Simulation summary

At the DFT-PBEsol level, PbS (space group P63mc) shows a V/N of 26.2 A^3/atom. Measurements on PbS (Fm-3m) find a volume of 25.91 Å³/atom (150 K, diffraction).
At the DFT-PBEsol level, H_i^× in B2 IrAl (32-atom cell) shows a largest displacement magnitude among host-lattice atoms of 0.186 Å.
At the HSEsol level, a MgV2O6(010) slab (space group C2/m) (5.2 Å film) shows an electron affinity χ of 4.73 eV.
According to DFT-PBEsol, a TiMoN2(10-10) slab (space group P-3m1) (4.9 Å film) has a mean nearest-neighbour distance of 2.030 Å, an extent of the slab's atomic coordinates along the surface normal of 3.644 Å and a minimum atomic pair distance r_min of 1.948 Å.